Formula & Space group & Case & Method & Remark & Result & measured \\
\hline
YInN2 & R-3m & - & r²SCAN & - & density 7.08 g/cc; energy relative to competing phases 80 meV per atom; crystal binding energy relative to isolated atoms 4.97 eV per atom & - \\
TiNb2O6 & P42/mnm & - & r²SCAN & - & compression modulus 246 GPa & - \\
LaGaSbO & R-3m, rhombohedral & temperature: 300 & Boltzmann equation in PET-MAD, on a structure that the potential relaxed and DFT didn't & - & proportion of lattice thermal conductivity due to interband phonon tunnelling at 300 K (Boltzmann transport, machine-learned interatomic potential) 2.53 %; 4-phonon scattering normalised by total scattering for heat-transporting modes at 300 K (phonon Boltzmann equation, MLFF) 6.5 %; phonon mean free path at 50% cumulative lattice thermal conductivity at 300 K (BTE, machine-learning potential) 50.6 nm; lattice thermal conductivity along the a axis at 300 K from the Boltzmann transport equation with a machine learning interatomic potential 6.33 W/m·K; κ_L along b at 300 K (BTE, MLIP) 6.33 W/m·K; lattice thermal conductivity κ_L in the c direction at 300 K from the phonon BTE with a machine learning interatomic potential 5.24 W/m·K & - \\
Cs3VSe4 & Pnma & - & r²SCAN & - & compression modulus 15 GPa & - \\
Cu₃TaTe₄ & P-43m, cubic & temperature: 300 & r²SCAN & - & κ_L along the highest-κ direction at 300 K (r2SCAN, BTE) 4.42 W/m·K; r2SCAN-BTE orientationally averaged lattice thermal conductivity at 300 K in the isotopically pure limit 4.47 W/m·K; 4-phonon to total scattering rate ratio for heat-carrying modes (phonon BTE, r2SCAN, 300 K) 8.2 %; r2SCAN BTE mean free path Λ_50 at 50% thermal conductivity accumulation at 300 K 70.6 nm; κ_L along a at 300 K (BTE, r2SCAN) 4.42 W/m·K; lattice thermal cond. κ_latt ∥ b (T = 300 K, r2SCAN, Boltzmann eq.) 4.42 W/m·K & - \\
(C₂H₆)(CH₄)(HCl)₂(PBrF₂) & P1, triclinic & - & r2SCAN+rVV10 & - & elastic shear modulus 2 GPa; Young's modulus E 6 GPa & - \\
HgCdZn & Fmmm, orthorhombic & - & r2SCAN+rVV10 & - & elastic shear modulus 10 GPa; Young's modulus E 28 GPa & - \\
AlPO₄ & P2₁, monoclinic & - & HSE & - & theoretical direct band gap 7.53 eV & - \\
ordered CsHg₀.₇₅Zn₀.₂₅GaTe₃ & C2/c, monoclinic & - & r2SCAN+rVV10 & - & density 5.59 g/cc; energy relative to competing phases 3 meV per atom; crystal binding energy relative to isolated atoms 2.71 eV per atom & - \\
AlSbO₄ & Cmmm, orthorhombic & - & HSE & - & theoretical bandgap energy 3.94 eV & - \\
Ti₆Si₂B & P-62m, hexagonal & - & r²SCAN & - & atomic volume 14.6 Å³ per atom & volume = 14.86 Å³/atom (diffraction) \\
InAl3N4 & P-43m & temperature: 300, mass of: In, mass: 200.0 & Boltzmann equation in the hybrid HSE06, with In's mass set to 200 & - & average lattice thermal conductivity at 300 K from the Boltzmann transport equation (HSE06, mass of one element changed) 95.14 W/m·K; lattice thermal conductivity along the most conductive direction at 300 K from the Boltzmann transport equation (HSE06, atomic mass of one element changed) 95.14 W/m·K; HSE06 Boltzmann-transport lattice thermal conductivity κ_l along the poorest-conducting direction at 300 K after mass substitution on one element 95.14 W/m·K; phonon thermal conductivity anisotropy (highest/lowest direction) at 300 K from the Boltzmann equation in HSE06, with mass substitution on one element 1.00; average κ_L without isotope scattering at 300 K (HSE06 BTE, one element's mass modified) 95.70 W/m·K; average phonon linewidth-to-frequency ratio at 300 K from the HSE06 Boltzmann transport equation with the mass of one element altered 0.20 % & - \\
TiNbS₃ & P3m1, trigonal & - & r²SCAN & - & √⟨v_F²⟩ 2.56 10⁵ m/s; plasma frequency for light polarized along a 1.72 eV; ω_p (E ∥ b) 1.72 eV; ω_p,c 0.59 eV & - \\
Li₁₅MgCu₈Sn₈ & F-43m, cubic & - & r²SCAN & - & absolute reflectance anisotropy between polarizations at 633 nm 0 points; color coordinate difference a* − b* 76 & - \\
K₂PdTe & Cmcm, orthorhombic & - & HSE & - & net magnetization 0.00 μ_B/atom & - \\
SrBrF₅(10-1) surface & P-1, triclinic & - & r²SCAN & - & surface energy per unit area 0.22 J/m^2 & - \\
Ra₆Pt₂TlBi & Pmc2₁, orthorhombic & - & r2SCAN+rVV10 & - & formation energy per atom -0.67 eV per atom & - \\
CaFeSn(PO4)3 & R3c & - & r2SCAN+U & - & elastic shear modulus 59 GPa; Young's modulus E 153 GPa & - \\
WMoTe4 & Cm & temperature: 600, bands: hse06, carriers: holes, doping: 19 & derived from AMSET without the carriers' screening of phonons (r2SCAN's bands fitted to HSE06's, with spin-orbit coupling), and from the phonons' Boltzmann equation (r2SCAN+rVV10) & - & maximum p-type thermoelectric figure of merit at 600 K (κ_L scaled from 300 K) 0.24 & - \\
Mn₂TiO₆ & P4₂/mnm, tetragonal & temperature: 300 & Boltzmann equation in r2SCAN & without scattering by spins & average lattice thermal conductivity at 300 K from the Boltzmann transport equation with r2SCAN 20.03 W/m·K; minimum principal component of κ_ph(300 K) from the BTE at the r²SCAN level 16.93 W/m·K; lattice thermal conductivity anisotropy ratio κ_max/κ_min at 300 K (BTE, r2SCAN) 1.55 & - \\
BeSi₄S₉ & P4₂/mnm, tetragonal & - & r²SCAN & - & formation energy per atom -0.80 eV per atom & - \\
Cs₆BaF₈ & Fm-3m, cubic & temperature: 300 & Boltzmann equation in PET-MAD, on a structure that the potential relaxed and DFT didn't & - & average fractional linewidth Γ/ω at T = 300 K from the phonon BTE with an ML potential 15.05 % & - \\
ordered Hg₀.₂₅Cd₀.₇₅S & P-43m, cubic & - & HSE & - & theoretical bandgap energy 1.66 eV & - \\
CuZn2ScO4 & P-3m1 & - & HSE & - & theoretical bandgap energy 2.77 eV & - \\